Crystal	Space group	Method	Remark	Result	experimental value
zinc iodate	#4	HSE	-	theoretical lowest direct bandgap 4.74 eV	-
KCuF4	#127	r²SCAN	-	theoretical lowest direct bandgap 1.33 eV	-
delafossite AgScO2	-	HSE	-	theoretical lowest direct bandgap 4.15 eV	-
Ag2Au4S3	#34	HSE	-	theoretical lowest direct bandgap 1.72 eV	-
orthorhombic I	Cmce	r2SCAN+D3	-	theoretical lowest direct bandgap 1.35 eV	band gap 1.3 eV
strontium metavanadate	#12	HSE	-	theoretical lowest direct bandgap 4.19 eV	-
Cs2PdBr5	#139	HSEsol	-	theoretical lowest direct bandgap 1.79 eV; density 4.35 g/cm3; energy above the lowest-energy combination of other phases 3 meV/atom	-
LiCrTeS	#109	GGA-PBE	-	theoretical lowest direct bandgap 0.73 eV	-
rock-salt silver bromide	-	HSE	-	theoretical lowest direct bandgap 3.77 eV	AgBr (phase not stated): smallest direct gap 4.44 eV (4.2 K, exciton peak plus binding energy, optical absorption)
rubidium tetrabromoaurate	#14	HSE	-	theoretical lowest direct bandgap 2.52 eV	-
Li4BaBi2	R-3m	HSEsol	-	theoretical lowest direct bandgap 1.23 eV; theoretical band gap including spin-orbit coupling 0.20 eV; density 5.48 g/cm3; energy above the lowest-energy combination of other phases -9 meV/atom	-
Cs3AlF6	Fm-3m	GGA-PBE	-	theoretical lowest direct bandgap 6.25 eV	-
Pb2ReO4F3	Pmn21	r2SCAN+rVV10	-	theoretical lowest direct bandgap 3.91 eV	-
RbF	R3m	HSE	-	theoretical lowest direct bandgap 7.75 eV	RbF (Fm-3m): band gap 10.3 eV
As2O2Cl6	#14	HSE	-	theoretical lowest direct bandgap 4.17 eV	-
Cs2P2S6	#71	r²SCAN	-	theoretical lowest direct bandgap 2.23 eV	-
AuSi2P3	Cc	HSE	-	theoretical lowest direct bandgap 0.73 eV	-
sodium hydroxide	#44	HSE	-	theoretical lowest direct bandgap 5.76 eV	-
PrNbO4	C2/c	GGA-PBEsol	4f levels left out	theoretical lowest direct bandgap 3.75 eV	-
B3O4Cl	#36	r²SCAN	-	theoretical lowest direct bandgap 7.02 eV	-
V2WO8	C2	r2SCANh	-	theoretical lowest direct bandgap 2.49 eV; density 5.03 g/cm3	-
chromium(III) selenide	#167	HSE	-	theoretical lowest direct bandgap 0.73 eV	-
AgSi2P3	#44	HSE	-	theoretical lowest direct bandgap 0.35 eV	-
CoFeAlO4	#74	PBE+U	-	theoretical lowest direct bandgap 1.47 eV	-